Simulation summary

We ran GW (G0W0@PBEsol) on Li2SnN2 (P-3m1) (+1.12% shear strain between [0001] and [1-100]) and found that its computed smallest direct gap is 3.207 eV. We ran PBE+D3(BJ) on TaPt3S6Se2 (P2/m) (+2% biaxial strain in the (100) plane) and found that its longest distance from Pt to its first shell of neighbours is 2.525 Å and its strain normal to the (100) plane is -2.566 %. When CdHgZnSe3 (Imm2, orthorhombic) is calculated with LAK, the hole mass (harmonic mean over directions) is 0.213 m_e. We ran PET-MAD-S 1.6 (machine-learned potential) on Na4SnO4 (P-1, triclinic) (under uniaxial strain of -4.5% in the [001] direction) and found that its volume is 15 Å³/atom. In experiments on unstrained Na4SnO4 (P-1), the volume is 15.05 Å³/atom (293 K, diffraction).